[r²SCAN + SOC] hexagonal Y3CrGa3Ge2 [P-62m]: m_orb(Y) for M ∥ c = -0.004 Bohr magnetons, m_orb(Cr) for M ∥ c = -0.016 Bohr magnetons, Cr orbital moment for magnetization along the a axis = -0.016 Bohr magnetons
[r²SCAN+rVV10] La2Au3As3 [P63/mcm]: principal component of the electric field gradient at the gold site = 44.9 ×10²¹ V/m², asymmetry parameter of the electric field gradient at Au = 0.25
[r²SCAN + SOC] Sc4CoIr2 [R-3m]: magnetic anisotropy energy density = 1.94 MJ/m³
[r²SCAN + SOC] tetragonal TiTa4Fe5 [P4/mmm]: magnetic anisotropy energy density = 0.039 MJ/m³, E_MAE = 0.0069 meV per magnetic atom
[r²SCAN with HSE06 band edges] PdSi/CdZnTe2(001) (remark: this method failed a lab check: a barrier's change between two contacts on one III–V crystal; this method failed a lab check: a barrier's change between two nitrides or other such compounds on Si or Ge): n-type Schottky barrier = 0.69 eV, p-type Schottky barrier = 0.79 eV
[r2SCAN] triclinic La3RuIn [P-1], 99Ru Mössbauer spectrum: principal component of the electric field gradient at the ruthenium site = -18.4 ×10²¹ V/m²
[r²SCAN+rVV10] As(0001) (R-3m)/SiO2(01-11) (P3221) stack: shortest nearest-neighbor distance across the interface = 3.19 Å, interfacial dipole = 0.22 eV
[r²SCAN+U] monoclinic CaNiP4O12 [C2/c], T = 300 K: phonon thermal conductivity in the a direction inside one 100 nm grain = 1.6 W m⁻¹ K⁻¹, b-axis lattice thermal conductivity of a single 100 nm grain = 2.1 W m⁻¹ K⁻¹, grain-interior phonon thermal conductivity parallel to c at 100 nm grain size = 1.7 W m⁻¹ K⁻¹
[r²SCAN+D4] hexagonal ZrCl3 [P63/mcm]: volume = 27.1 Å3/atom [expt.: ZrCl3 (C2/m): volume 40.84 Å³/atom (diffraction)]
[r2SCAN] Y4AuTeS2 [P2/m], 197Au Mössbauer spectrum: Au quadrupole splitting = -3.32 mm/s, principal component of the electric field gradient at the gold site = -31.2 ×10²¹ V/m², asymmetry parameter of the electric field gradient at Au = 0.15
[r2SCAN] orthorhombic Sr2MnZrS5 [Cmc21]: square root of the a-axis mean-square displacement of Zr at 298 K = 0.093 Å, rms displacement u_rms of Zr along [010] at T = 298 K = 0.090 Å, u_rms,∥c(Zr, 298 K) = 0.106 Å, square root of the a-axis mean-square displacement of S at 298 K = 0.092 Å, rms displacement u_rms of S along [010] at T = 298 K = 0.098 Å, u_rms,∥c(S, 298 K) = 0.104 Å
[r²SCAN + SOC] MnFe3Co4 [P4/mmm]: magnetic anisotropy energy density = -0.029 MJ/m³, E_MAE = -0.0021 meV per magnetic atom
[HSE06] non-crystalline HfSiO4, nickel on the silicon site (Ni_Si), site average (remark: this method failed its lab check; a learned potential made the glass): (0/-) CTL above the VBM = 1.27 eV, (0/-) CTL below the CBM = 4.66 eV, (-/2-) CTL above the VBM = 2.77 eV, (-/2-) CTL below the CBM = 3.17 eV, (2-/3-) CTL above the VBM = 5.39 eV, (2-/3-) CTL below the CBM = 0.55 eV
[r2SCAN] monoclinic Na2S4O6·2H2O [C2]: square root of the per-axis mean-square displacement (MSD) of Na at 0 K = 0.071 Å, square root of the per-axis mean-square displacement (MSD) of H at 0 K = 0.166 Å, square root of the per-axis mean-square displacement (MSD) of S at 0 K = 0.057 Å, square root of the per-axis mean-square displacement (MSD) of O at 0 K = 0.077 Å
[DD-RSH-CAM] diamond-cubic Ge [Fd-3m], interstitial tungsten (W_i): zero-phonon line for hole capture in charge state 0 = 0.46 eV, relaxation energy E_rel (hole capture, initial charge 0) = 0.51 eV
[r2SCAN] orthorhombic Y3IrB7 [Cmcm], 193Ir Mössbauer spectrum: Ir quadrupole splitting = 0.49 mm/s, principal component of the electric field gradient at the iridium site = 2.91 ×10²¹ V/m², asymmetry parameter of the electric field gradient at Ir = 0.80
[r²SCAN with HSE06 band edges] Ba2PtZrO6 [Fm-3m], Tb on Pt's site, in the growth that favours it most (remark: further charges may be stable): formation energy with the Fermi level at midgap = 0.49 eV
[r²SCAN+rVV10 with HSE06 band edges] SnF4(001) (I4/mmm)/PbBi2S4(001) (Pnma) (remark: this method missed its lab check): barrier height for electrons going from PbBi2S4 to SnF4 = -0.76 eV
[r2SCAN] cubic Fe13Si3 [Pm-3m]: real part of the relative permittivity at 633 nm = -2.0
[HSE06 + SOC] 21H-SiC, electron transport: maximum S²σ/τ at 300 K = 4.8 ×10¹⁰ W/(m K² s), maximum S²σ/τ at 600 K = 17 ×10¹⁰ W/(m K² s), maximum S²σ/τ at 900 K = 33 ×10¹⁰ W/(m K² s)
[r2SCAN] orthorhombic LiCuPu2S5 [Cmc21]: average Bader charge of Li = 0.89 e, average Bader charge of Cu = 0.63 e, average Bader charge of Pu = 1.89 e, average Bader charge of S = -1.06 e
[r2SCAN] tetragonal LuTi2Ga4 [I4/mmm]: antiferromagnetic-to-paramagnetic transition temperature = 117 K
[r²SCAN + SOC] tetragonal FeNi2Pt [P4/mmm]: m_orb(Fe) for M ∥ c = 0.075 Bohr magnetons, m_orb(Ni) for M ∥ c = 0.052 Bohr magnetons, m_orb(Pt) for M ∥ c = 0.089 Bohr magnetons, Fe orbital moment for magnetization along the a axis = 0.065 Bohr magnetons, Ni orbital moment for magnetization along the a axis = 0.034 Bohr magnetons, Pt orbital moment for magnetization along the a axis = 0.099 Bohr magnetons
[r²SCAN+rVV10] Na4UZr3Te8 [R-3m]: average Bader charge of Na = 0.85 e, average Bader charge of U = 1.63 e, average Bader charge of Zr = 1.64 e, average Bader charge of Te = -1.24 e
[r2SCAN] tetragonal MgPd6Au2 [P42/mnm]: magnitude of the Au quadrupole coupling constant = 86.4 MHz, highest-frequency Au NQR line = 43.5 MHz
[r2SCAN] rhombohedral Ba3Au2 [R-3c]: magnitude of the Au quadrupole coupling constant = 14.6 MHz, highest-frequency Au NQR line = 7.32 MHz
[r²SCAN + SOC] hexagonal Ti6FeTe2 [P-62m]: magnetic anisotropy energy density = 0.077 MJ/m³, E_MAE = 0.076 meV per magnetic atom
[r2SCAN] Mg3Ir [P63/mmc]: principal component of the electric field gradient at the iridium site = -3.46 ×10²¹ V/m², asymmetry parameter of the electric field gradient at Ir = 0.00, magnitude of the Ir quadrupole coupling constant = 68.2 MHz, highest-frequency Ir NQR line = 34.1 MHz
[r2SCAN] monoclinic KLiN2H4S2O6 [P21]: square root of the a-axis mean-square displacement of S at 298 K = 0.118 Å, rms displacement u_rms of S along [010] at T = 298 K = 0.116 Å, u_rms,∥c(S, 298 K) = 0.126 Å, square root of the a-axis mean-square displacement of O at 298 K = 0.154 Å, rms displacement u_rms of O along [010] at T = 298 K = 0.152 Å, u_rms,∥c(O, 298 K) = 0.164 Å
[r²SCAN + SOC] CsRb2CrF6 [P-1]: Cr orbital moment for magnetization along [1 −0.11 0.24] = -0.025 Bohr magnetons, Cr orbital moment for magnetization along [−0.40 1 −0.09] = -0.025 Bohr magnetons
[HSE06 + SOC] orthorhombic Cu2O3 [Fdd2], free holes (remark: The holes are so heavy that they may hop rather than move in bands, which the calculation assumes): S at carrier concentration 1e+18 cm⁻³ and T = 600 K = 862 uV/K, S at carrier concentration 1e+19 cm⁻³ and T = 600 K = 663 uV/K, S at carrier concentration 1e+20 cm⁻³ and T = 600 K = 465 uV/K, S at carrier concentration 1e+21 cm⁻³ and T = 600 K = 268 uV/K
[r²SCAN+rVV10] stannite-type Cu2ZnSiTe4, neutral vacant silicon site (Va_Si), at the Si-rich extreme (remark: ends as Cu on Si's site beside a vacancy of Cu): ΔEf = 0.71 eV